Simulation summary

Formula	Symmetry	System	observed	Theory	Remark	Result
Ti₂ZnNi₃Al₂	P-4m2, No. 115	-	-	r2SCAN-L	-	ΔEf -0.53 eV per atom
Co₄Al₃Ge	P4/mmm, No. 123	-2% (001) biaxial strain	-	LDA	-	density of states within about 0.2 eV of the Fermi energy 0.622 states/eV per atom; spin polarisation in the vicinity of the Fermi level 2.50 %; largest on-site spin moment 0.339 Bohr magnetons
AgBS2	C2/c	-3% biaxial strain in the (001) plane	-	MS1	-	computed band gap 1.89 eV
Rb₃AuCl₂	Immm, No. 71	-	-	HSE06	-	ΔEf -1.43 eV per atom
ordered Na₀.₅Li₀.₅O	P-6m2, No. 187	-	-	SevenNet-l3i5 (machine-learned potential)	without LO-TO splitting	top zone-centre optical mode 714 1/cm
NaBrCl₂	P6₃/mmc, No. 194	-	-	HISS	-	computed Eg (direct) 3.844 eV
HfTaNbCu	F-43m, No. 216	cell parameters taken from HfTaNbIr	-	HSEsol+SOC	-	density of states within about 0.2 eV of the Fermi energy 0.697 states/eV per atom; average Fermi velocity 3.869 10⁵ m/s
Hf₂GaN	P6₃/mmc, No. 194	[1-100] axis strained uniaxially by +1%	-	GAM	-	mean atomic volume 15.7 Å^3/atom
tetradymite (Te2Bi2S)	R-3m	-	volume = 32.29 Å³/atom (diffraction)	r2SCAN+D4	-	mean atomic volume 32.1 Å^3/atom
La₆InAgZn₄	I4/mmm, No. 139	cell parameters taken from Y₆InAgZn₄	-	PBEsol	without LO-TO splitting	top zone-centre optical mode 178 1/cm
CaZrSe₂	P6₃/mmc, No. 194	-	-	SevenNet-l3i5 (machine-learned potential)	-	mean atomic volume 23.0 Å^3/atom
ScMoN3	Ama2	-	-	PBEsol	-	computed Eg (direct) 1.245 eV
ScAlSi₂O₇	C2, No. 5	-	-	MACE-MPA-0 (machine-learned potential)	-	mean atomic volume 10.8 Å^3/atom
Ti3CN2	P-3m1	-	-	PBEsol	-	in-plane ρ0 × λ (⊥ c) 7.820 10⁻¹⁶ Ω m²; ρλ along the c-axis 7.497 10⁻¹⁶ Ω m²; isotropic Poisson ratio (VRH) 0.212; longitudinal sound velocity vl (polycrystalline) 10.26 km/s; vt (polycrystal) 6.206 km/s; elastic-constant Debye temperature TD 964.6 K
A15 V3Si	Pm-3n	-3% uniaxial strain along [110]	-	r2SCAN	-	lowest q = 0 optical phonon frequency ν_opt (minus sign if imaginary) 129.4 1/cm
Nb₂MoAl	Ama2, No. 40	-	-	r2SCAN+SOC	-	mean atomic volume 16.6 Å^3/atom
YRh₂NiB	P4/mmm, No. 123	-	-	r2SCAN+rVV10	-	density of states within about 0.2 eV of the Fermi energy 0.059 states/eV per atom
PbB₂ZrS₅O	P1, No. 1	-	-	TASK	doubtful	directionally averaged hole effective mass (harmonic mean) 0.897 m_e
PdIn₂	I4/mcm, No. 140	-	-	HSE06	-	mean atomic volume 20.6 Å^3/atom
MgGeN2	R-3m	-1.5% biaxial strain in the (10-10) plane	-	N12	-	mean atomic volume 9.0 Å^3/atom
ordered Sn₀.₅Ge₀.₅O₂	Pmmm, No. 47	-	-	r2SCAN	without LO-TO splitting	top zone-centre optical mode 864 1/cm
MgSbO₂F	P2₁/m, No. 11	[001] axis strained uniaxially by -1%	-	rVV10	-	mean atomic volume 13.9 Å^3/atom
chalcopyrite-type BeSiP₂	-	-	-	DD-PBE0+SOC	-	computed Eg (direct) 1.781 eV
La₂O₂BrI	P4mm, No. 99	-	-	SevenNet-l3i5+D3(BJ) (machine-learned potential)	-	highest Gamma-point phonon wavenumber of the calculated cell 511.0 1/cm
CdZn₂SeTe₂	P3m1, No. 156	-	-	PET-OMat-S+D3(BJ) (machine-learned potential)	-	lowest q = 0 optical phonon frequency ν_opt (minus sign if imaginary) 28.02 1/cm
CsBrCl₂	R-3m, No. 166	-	-	HSE06	-	computed Eg (direct) 4.129 eV; directionally averaged hole effective mass (harmonic mean) 2.695 m_e; Hill shear modulus 4.55 GPa; E_VRH 11.79 GPa; c11 15.62 GPa; c12 7.27 GPa
Ag₁₀CoNi	I4/mmm, No. 139	-	-	PET-OMat-S (machine-learned potential)	-	c44 41.58 GPa; isotropic Poisson ratio (VRH) 0.368; longitudinal sound velocity vl (polycrystalline) 3.650 km/s; vt (polycrystal) 1.669 km/s; elastic-constant Debye temperature TD 219.3 K
ZnAl₂Se₂S₂	P2, No. 3	-	-	r2SCAN	-	computed band gap 2.93 eV
CdZn₂STe₂	I-4m2, No. 119	[001] axis strained uniaxially by +1.5%	-	PBEsol	-	mean atomic volume 26.7 Å^3/atom
YZrNi₄Al₂	P-6m2, No. 187	cell parameters taken from ScZrNi₄Al₂	-	HSE06	-	computed band gap 0.00 eV
NbV₃Ni₈	Immm, No. 71	+1% (001) biaxial strain	-	PBEsol	-	density of states within about 0.4 eV of the Fermi energy 0.781 states/eV per atom; strain energy per atom 3.400 meV atom⁻¹; average in-plane normal stress (+ tensile, − compressive) 4.506 GPa
LaNi₂P₂	I4/mmm, No. 139	at 7.5 gigapascals	-	SCAN	-	density of states within about 0.2 eV of the Fermi energy 0.343 states/eV per atom